With DFT-PBE, we obtain for the SnSiGe₂ (11-20) surface [R3m] (film thickness: 4.2 Å, termination: H) a theoretical E_gap of 1.79 eV. Calculations on a freestanding sheet of Bi₂Sb₄Se₃Te₆ [C2/m] (2-layer-thick film) with DFT-r2SCAN yield a theoretical E_gap of 0.63 eV. With PW91, we obtain for the intermetallic InGaBi₂ (001) surface [P4₂/nmc] (film thickness 14.8 Å) a theoretical E_gap of 0.00 eV. With vdW-DF-cx, we obtain for the intermetallic Be₂Cr (10-10) surface [P6₃/mmc] (film thickness 10.9 Å) (remark: doubtful) a theoretical E_gap of 0.00 eV. With DFT-r2SCAN, we obtain for the rock-salt tantalum carbide (001) surface (film thickness 6.7 Å) a theoretical E_gap of 0.00 eV. Calculations on the In₅P₂As₂Sb (100) surface [I-4m2] (film thickness 8.6 Å) with DFT-PBEsol yield a theoretical E_gap of 0.68 eV. With r²SCAN+D3(BJ), we obtain for Sb₄Se₃Te₃ [Pm] a theoretical E_gap of 0.72 eV. Experimentally, Sb2Se1.5Te1.5 (alloy) has an optical gap of 0.09 eV (optical properties). Calculations on Al₄P₃N [P-43m] with DFT-PBE yield a theoretical E_gap of 0.53 eV. With DFT-PBEsol, we obtain for a (001) film of Hf3C2N (about 14 Å thick, with Si for the outermost C) a theoretical E_gap of 0.00 eV. Calculations on WZ aluminum arsenide with RPBE yield a theoretical E_gap of 1.79 eV. In the lab, AlAs (F-43m) shows a band gap of 2.16 eV (approximate). With PBE0@PBE, we obtain for Ba2AlTaO6 [P4/mmm] a theoretical E_gap of 3.52 eV. Calculations on a (100) slab of calcium nickel phosphide CaNi₂P₂ [I4/mmm] (film thickness 7.7 Å) with DFT-r2SCAN yield a theoretical E_gap of 0.00 eV. Calculations on InSb (indium antimonide) with DFT-HSE06 yield a theoretical E_gap of 0.22 eV. In experiments on InSb (F-43m), the band gap is 0.17 eV (zincblende, 300 K). Calculations on a sheet of WMoO6 [Pm] (2 layers) with DFT (LDA) yield a theoretical E_gap of 0.61 eV. Calculations on a sheet of GeBi2Te4 [R3m] (1 layer) with rev-vdW-DF2 yield a theoretical E_gap of 0.38 eV. Experiment gives bulk GeBi2Te4 (trigonal, R-3m) a band gap of 0.19 eV. Calculations on the (100) surface of alpha-cristobalite SiO2 [P41212] (5.1 Å film) with PBE0@PBE yield a theoretical E_gap of 8.32 eV. Measurements on bulk SiO2 (amorphous, fused silica) find a band gap of 8.9 eV. With rev-vdW-DF2, we obtain for the B1 lanthanum antimonide (001) surface (film thickness 16.4 Å) a theoretical E_gap of 0.00 eV. When bulk LaSb (NaCl type, Fm-3m) is measured, the band gap is 0 eV (a metal, no gap). Calculations on the intermetallic Li₂MgPb (0001) surface [P6₃/mmc] (film thickness 17.3 Å) with HSEsol yield a theoretical E_gap of 0.00 eV. Calculations on rock-salt lithium chloride [Fm-3m] with DFT (LDA) yield a theoretical E_gap of 6.69 eV. Experiment gives it a band gap of 9.4 eV (rock salt, mostly low-temperature values). With DFT-PBEsol, we obtain for a (001) slab of C (carbon) [Ia-3] (film thickness: 4.5 Å, termination: H) a theoretical E_gap of 2.82 eV. Measurements on bulk C (diamond, Fd-3m) find a band gap of 5.4 eV (0 K). With HSE06@PBE, we obtain for intermetallic RbGa₃ [I-4m2] (remark: doubtful: the k-points may have missed a band edge, or a crossing of bands) a theoretical E_gap of 0.54 eV. Calculations on a (110) thin film of GaSb (gallium antimonide) (thickness ~11 Å, P replacing the outermost Sb atoms) with DFT-PBEsol (remark: doubtful: the gap is so narrow that the bands may be crossed or inverted) yield a theoretical E_gap of 0.12 eV. Calculations on the CuPt-ordered Ga₂PAs (11-20) surface (film thickness 8.0 Å) with HSE06@PBE yield a theoretical E_gap of 1.49 eV. In experiments on bulk Ga2PAs (alloy, F-43m), the band gap is 2.0 eV (300 K). With HSE06@PBE, we obtain for a (010) slab of SrCl₂ (strontium chloride) [Pnnm] (film thickness 10.0 Å) a theoretical E_gap of 6.42 eV. Measurements on bulk SrCl2 (Fm-3m) find a band gap of 7.5 eV (Cl K and L2).